Simulation summary

At the DFT (PBEsol) level, Sb2S5 (antimonic sulfide) (space group Fdd2) (remark: without LO-TO splitting) shows an ω_max(Γ) of 473 cm^-1.
According to PBEsol+D3(BJ)-ATM, vacancy-ordered double perovskite cesium hexabromozirconate (space group Fm-3m) (remark: without LO-TO splitting) has an ω_max(Γ) of 230 cm^-1.
At the rev-vdW-DF2 level, 3R-MoSe2 (space group R3m) (+0.75% uniaxial strain along [11-20]) (remark: without LO-TO splitting) shows an ω_max(Γ) of 341 cm^-1. Experimentally, MoSe2 (2H, P63/mmc) has a highest zone-centre phonon of 353 cm⁻¹ (few layers, film, 2 layers, 300 K, confocal Raman).
According to DFT (PBEsol), K2MoOF5 (space group I4mm) (remark: without LO-TO splitting) has an ω_max(Γ) of 942 cm^-1.
According to DFT (PBEsol), Cd2LiNaI6 (space group Cm) (remark: without LO-TO splitting) has an ω_max(Γ) of 209 cm^-1.
According to DFT (PBEsol), GaInSc3N5 (space group R3m) (remark: without LO-TO splitting) has an ω_max(Γ) of 642 cm^-1.
At the PET-OMAD-S (machine-learned potential) level, VScB4 (space group P6/mmm) (remark: without LO-TO splitting) shows an ω_max(Γ) of 852 cm^-1.
According to DFT (r2SCAN), Ti2WHfC4 (space group R3m) (remark: without LO-TO splitting) has an ω_max(Γ) of 730 cm^-1.